First-principles data

WTiTe4, sheet
functional: DFT (PBE)
energy of formation: -0.28 eV per atom

CeZr3 (Pm-3m)
functional: r2SCAN meta-GGA
energy of formation: 0.13 eV per atom

lanthanum tantalate (LaTaO4) (P-4m2, no. 115)
functional: DFT-LDA
energy of formation: -3.34 eV per atom

ordered CoAuIn1.5Al1.5 (Pm, no. 6)
functional: DFT-LDA
remark: doubtful: it includes the strain energy of another functional's geometry
energy of formation: -0.24 eV per atom

ordered PbGe0.5Si0.5 (R3m, no. 160)
functional: PET-OMat-S (machine-learned potential)
energy of formation: 0.35 eV per atom

LaO2STi (P4/mmm, no. 123)
functional: WC
remark: doubtful: it includes the strain energy of another functional's geometry
energy of formation: -2.72 eV per atom

Ge2MgO5Sn (P3m1, no. 156)
functional: r²SCAN+rVV10
energy of formation: -1.48 eV per atom

S5SeZn6 (P3m1, no. 156)
functional: PET-MAD-S 1.6 (machine-learned potential)
energy of formation: -0.99 eV per atom

InO8Si2V (I-4m2, no. 119)
functional: DFT (PBE)
energy of formation: -2.09 eV per atom

H6HgPb2 (I4/mmm, no. 139)
functional: DFT (PBEsol)
energy of formation: 0.43 eV per atom

ordered MgSn0.5Si0.5N2 (I-4, no. 82)
functional: PBE+D3
remark: doubtful: it includes the strain energy of another functional's geometry
energy of formation: -0.76 eV per atom

YAg2 (P6/mmm)
functional: MACE-MPA-0 (machine-learned potential)
energy of formation: -0.28 eV per atom
observed: YAg2 (I4/mmm): formation enthalpy = -79.8 kJ/mol (high-temperature direct synthesis calorimetry)

Cd4Ni12PdTb6 (Im-3m, no. 229)
functional: DFT (PBE)
energy of formation: -0.37 eV per atom

Cu2S3SeSnZn (C2, no. 5)
functional: r2SCAN meta-GGA
energy of formation: -0.55 eV per atom

Ta3W2C5 (I4/mmm)
functional: DFT (PBE)
energy of formation: -0.30 eV per atom

AlRhRuTa (P4mm, no. 99)
functional: DFT (PBEsol)
energy of formation: -0.66 eV per atom

SrBaOsO4 (I4mm)
functional: DFT (PBEsol)
energy of formation: -2.11 eV per atom

GeO4Ti (P-421m, no. 113)
functional: SevenNet-0 (machine-learned potential)
energy of formation: -2.31 eV per atom

B2FeNi (Amm2, no. 38)
functional: DFT-LDA
energy of formation: -0.43 eV per atom

TaWN2 (Pmm2), Pmm2 order with 17% unlike pairs
functional: DFT (PBEsol)
energy of formation: -0.84 eV per atom

CoCuAl3 (I4mm)
functional: DFT (PBEsol)
energy of formation: -0.30 eV per atom

Al2GaLuO6 (R3, no. 146)
functional: MACE-MPA-0 (machine-learned potential)
energy of formation: -2.98 eV per atom

SrSc2TiO6 (R32)
functional: MACE-MPA-0 (machine-learned potential)
energy of formation: -3.22 eV per atom

GePtSiV (Pm, no. 6)
functional: DFT (PBEsol)
energy of formation: -0.44 eV per atom

AlCoCu2 (P4mm, no. 99)
functional: PET-OMat-S (machine-learned potential)
energy of formation: -0.15 eV per atom

MgCu2SnS4 (I-4)
functional: DFT (PBE)
energy of formation: -0.62 eV per atom

Ge3Si2Sn (C222, no. 21)
functional: PET-MAD-S 1.6 (machine-learned potential)
energy of formation: 0.05 eV per atom

As2CdCo2O8 (Fddd, no. 70)
functional: PBE+U
energy of formation: -1.54 eV per atom

Ge2HfNiSi2 (F222, no. 22)
functional: DFT-LDA
energy of formation: -0.14 eV per atom

MoO9W2 (P4/mmm, no. 123)
functional: LAK
remark: doubtful: it includes the strain energy of another functional's geometry
energy of formation: -2.25 eV per atom

MoN3W2 (Amm2, no. 38)
functional: WC
remark: doubtful: it includes the strain energy of another functional's geometry
energy of formation: -0.55 eV per atom

CGe4Si4Sn (R3m, no. 160)
functional: DFT (PBEsol)
energy of formation: 0.40 eV per atom